Within DFT (PBE), NaBiO2 (space group No. 11) (remark: without LO-TO splitting) is found to have a highest Γ-point phonon frequency of 503 cm^-1.
Within PET-OMat-S (machine-learned potential), AuAlSSe (space group No. 160) is found to have an enthalpy of formation of -0.35 eV/atom.
ordered Mg0.5Zn0.5S0.5Se0.5 (space group No. 156) was studied in WC, where its theoretical E_g^dir equals 1.762 eV.
Ba2SnPbO6 (space group No. 225) was studied in MACE-MPA-0+D3(BJ) (machine-learned potential), where its aggregate compressional wave velocity V_P equals 5.427 km/s, its polycrystalline transverse sound velocity equals 3.055 km/s and its θ_D from the mean sound velocity equals 408.4 K.
Bi4PO4I (space group C2/m) (-1% biaxial strain in the (010) plane) was studied in DFT (PBEsol), where its atomic volume equals 19.0 Å³/atom.
SnCdSeTe (space group R3m) was studied in optB88-vdW (remark: doubtful: it includes the strain energy of another functional's geometry), where its enthalpy of formation equals -0.39 eV/atom.
ordered Cd0.6Hg0.2Mg0.1Zn0.1Te (space group No. 6) was studied in PBE0@PBE, where its theoretical band gap equals 1.62 eV.
Hf3CN2 (space group No. 182) was studied in r2SCAN meta-GGA, where its theoretical band gap equals 0.00 eV.
GeSiN2O (space group No. 4) (under biaxial strain of -1.2% in the (001) plane) was studied in DFT-LDA (remark: doubtful), where its directionally averaged hole effective mass (harmonic mean) equals 1.721 m₀.
Within DFT-LDA, InGaAlP3 (space group No. 156) (remark: doubtful: it includes the strain energy of another functional's geometry) is found to have an enthalpy of formation of -0.37 eV/atom.
Within DFT-LDA, zirconium(IV) oxide (space group No. 137) is found to have a theoretical band gap of 3.96 eV. In the lab, it shows a band gap of 5.8 eV (tetragonal).
CdNiO2 (space group No. 156) was studied in DFT (PBE), where its D(E) averaged from about 0.2 eV below to about 0.2 eV above E_F equals 0.475 states/eV per atom, its mean carrier speed at the Fermi energy equals 1.821 10⁵ m/s, its spin polarization P close to the Fermi level equals -94.25 % and its largest local magnetic moment (spin contribution) equals 1.579 Bohr magnetons.
Within AM05, Ag (space group C2/m) is found to have a D(E) averaged from about 0.2 eV below to about 0.2 eV above E_F of 0.274 states/eV per atom and a mean carrier speed at the Fermi energy of 13.85 10⁵ m/s.
PbAl2SnO6 (space group R32) was studied in r2SCAN meta-GGA, where its atomic volume equals 10.7 Å³/atom.
Within PET-MAD-S 1.6 (machine-learned potential), TaN (space group P63mc) is found to have an elastic stiffness coefficient c44 of 69.64 GPa, a Hill-averaged Poisson ratio of 0.355, an aggregate compressional wave velocity V_P of 5.541 km/s, a polycrystalline transverse sound velocity of 2.629 km/s and a θ_D from the mean sound velocity of 375.9 K.
ordered W0.5Mo0.5S0.5Se1.5 (space group No. 156) was studied in DFT (PBEsol) (remark: doubtful: it includes the strain energy of another functional's geometry), where its enthalpy of formation equals -0.71 eV/atom.
Within DFT (PBE), Hf2ZrSiO8 (space group No. 25) is found to have an enthalpy of formation of -2.92 eV/atom.
BaMgHfZrO6 (space group Pmmm) was studied in r2SCAN meta-GGA, where its electron effective mass equals 0.43 m₀.
Within DFT (PBE), CaCu5-type GdCo5 (-3% uniaxial deformation along [0001]) is found to have an atomic volume of 13.8 Å³/atom. Experiment gives unstrained GdCo5 (P6/mmm) a volume of 14.16 Å³/atom (diffraction).
Within HSE06@PBE, MgZn2O3 (space group No. 156) (P3m1 site ordering, fraction of unlike pairs = 17%) is found to have a theoretical band gap of 2.89 eV. In the lab, MgZn2O3 (alloy, P63mc) shows a band gap of 3.99 eV (film, optical transmission).
Within HSE06@PBE, ordered Sn0.5Si0.5O2 (space group No. 65) (under biaxial strain of +0.8% in the (100) plane) is found to have a theoretical E_g^dir of 3.516 eV.
wurtzite AlN (space group P63mc) (on the lattice of GaN) was studied in DFT (PBE), where its theoretical E_g^dir equals 3.543 eV. Experimentally, unstrained AlN (2H, P63mc) has a band gap of 6.2 eV (300 K).
TaMoNbWN4 (space group Pmm2) was studied in revPBE, where its D(E) averaged from about 0.2 eV below to about 0.2 eV above E_F equals 0.400 states/eV per atom.
YNi2P2C (space group No. 139) was studied in PET-OMat-S (machine-learned potential), where its enthalpy of formation equals -0.62 eV/atom.
CaPb2Zr3O9 (space group P4mm) was studied in DFT (PBEsol), where its theoretical band gap equals 2.56 eV.
Within DFT-LDA, ScAlO3 (space group R3) (-0.5% biaxial strain in the (0001) plane) (remark: doubtful: the k-points may have missed a band edge, or a crossing of bands) is found to have an electron effective mass of 2.61 m₀.
Within SevenNet-l3i5 (machine-learned potential), ordered Au3Ga0.5Al0.5H6 (space group No. 166) is found to have an atomic volume of 12.4 Å³/atom.
Within PET-OMat-S (machine-learned potential), Ba3GeO5 (space group No. 140) (under biaxial strain of +1% in the (001) plane) is found to have an energy relative to the unstrained structure of 0.967 meV/atom and a direction-averaged in-plane stress σ_ip (positive for tension) of 0.862 GPa.
WSn2 (space group P6222) was studied in DFT (PBE), where its elastic stiffness coefficient c44 equals 59.17 GPa, its Hill-averaged Poisson ratio equals 0.284, its aggregate compressional wave velocity V_P equals 4.319 km/s, its polycrystalline transverse sound velocity equals 2.372 km/s and its θ_D from the mean sound velocity equals 290.3 K.
ordered InP0.5Sb0.5 (space group No. 160) (P = 6 GPa) was studied in DFT (PBE), where its theoretical band gap equals 0.00 eV.
Within DFT (PBEsol), La3Al (space group Pm-3m) (on the lattice of La3In) is found to have a B_0 of 36 GPa.
Within MEAM (force field), Ti4C3 (space group R3m) (-2% uniaxial strain along [0001]) (remark: doubtful: it relaxed to a cell whose proportions differ from the given one's by over 8%) is found to have an energy relative to the unstrained structure of 4.629 meV/atom and a uniaxial stress (tension positive) of -6.198 GPa.